Computed values

Calculations on Cs2ZnSn (space group Pmma) with HSE06 yield a computed least direct gap of 0.27 eV.

Experimentally, NbO2F (alloy, Pm-3m) has a band gap of 3.2 eV. Calculations on NbO2F (space group P6/mmm) with r2SCAN yield a computed least direct gap of 2.18 eV.

With r2SCAN+U, we obtain for orthorhombic YCoO3 a net magnetic moment of 0.00 μB per atom.

With r2SCAN+rVV10, we obtain for AsSI (space group C2/m) a volume of 27.6 Å³ per atom.

With r2SCAN, we obtain for SrCaPb (space group F-43m) a formation energy of -0.69 eV per atom.

With r2SCAN+U, we obtain for AlWO4 (space group C2/m) a formation energy of -2.67 eV per atom.

In the lab, Cs2KTiF6 (Fm-3m) shows a volume of 18.93 Å³/atom (diffraction). With HSE06, we obtain for Cs2KTiF6 (space group I4/mmm) a volume of 19.4 Å³ per atom.

With a learned potential, on a structure that the potential relaxed and DFT didn't, we obtain for Zr4AlSi4 (space group C2/m) a volume by a learned potential, on a structure that it relaxed and DFT didn't of 17.14 Å³ per atom, a formation energy by a learned potential, on a structure that it relaxed and DFT didn't of -0.857 eV per atom and an energy above rivals by a learned potential, on a structure that it relaxed and DFT didn't of 4 meV per atom.

With r2SCAN, we obtain for CrFeBe4 (space group P-3m1) a formation energy of -0.21 eV per atom.

Calculations on orthorhombic BiCrO3 with r2SCAN with spin-orbit coupling yield a canting angle of 1.19 ° and a weak moment per magnetic atom of 0.049 μB.

With PBE, we obtain for Na2CO3 (space group P63/mcm) a computed band gap of 4.25 eV.

With r2SCAN, we obtain for Ni3O4 (space group C2/m) a largest atomic moment of 1.43 μB, a magnetisation of 0.00 T, a size of the spin polarisation at Fermi level of 0.0 % and a lead of parallel spins over the best other order of -53.8 meV per magnetic atom.

Calculations on LiHoAs2 (space group P4/nmm) with PBE yield a density of 6.84 g/cm³ and a states at Fermi level of 0.20 per eV per atom.

With PBE, we obtain for Hf2TaWTe2 (space group P4mm) a volume of 23.5 Å³ per atom.

Calculations on V2B2C (space group R-3m) with r2SCAN yield a formation energy of -0.63 eV per atom.

With r2SCAN, we obtain for Ca5Sb3As (space group P63/mcm) a formation energy of -1.16 eV per atom.

With r2SCAN+U, we obtain for Na2CoSi4O10 (space group P-1) (remark: the magnetic order is undecided) a net magnetic moment of 0.18 μB per atom.

With PBE, we obtain for CmB6 (space group Pm-3m) a volume of 9.9 Å³ per atom.

Calculations on GeMoN2S (space group P3m1) with r2SCAN+rVV10 yield a volume of 13.3 Å³ per atom.

With DD-r2SCANH with spin-orbit coupling, we obtain for RbBaAlF6 (space group P63mc) an excess of the least direct gap over the band gap by DD-r2SCANH of 0.00 eV.

With r2SCAN+U, we obtain for Li2MnGeO4 (space group Pmn21) a volume of 11.1 Å³ per atom.

Calculations on Ba5LaNi2O10 (space group Fmm2) with r2SCAN+U yield a formation energy of -2.43 eV per atom.

With r2SCAN, we obtain for ThAuGe (space group P63/mmc) a volume of 23.0 Å³ per atom.

With HSEsol, we obtain for rock-salt BaO (space group Fm-3m) a net magnetic moment of 0.00 μB per atom.